tetragonal GeMgN4Si2 (space group I-4), at 8 GPa | DFT-PBEsol | average volume per atom 10.8 Å3/atom
monoclinic O8ScTa2Y (space group P2), +1.6% uniaxial strain along [010] | mBJ | computed minimum direct energy gap 5.334 eV
WMoS2Se2 (space group P3m1), +2.4% biaxial strain in the (0001) plane, other dimensions held | HSE06@PBE | computed minimum direct energy gap 1.847 eV [experimental value: WMoS2Se2 (alloy, P63/mmc): optical gap 1.74 eV (nanostructure, UV-Vis absorbance)]
hexagonal MnNiP (space group P-62m) | SevenNet-l3i5 (machine-learned potential) | average volume per atom 11.4 Å3/atom
monoclinic GaNbTe4 (space group P2/m) | PBE+D3(BJ) | mean distance d_avg of the 3 nearest atoms from the Te site 2.809 Å
tetragonal BiLiO6Zr2 (space group P4/mmm) | DFT-PBE | ΔE_f -2.42 eV atom⁻¹
monoclinic ordered In0.5Ga0.5N (space group Cm) | DFT-PBE | average volume per atom 13.8 Å3/atom
Cu2TaN2Br (space group P-6m2) | DFT-PBEsol | density of states within about 0.2 eV of the Fermi energy 0.726 states/eV per atom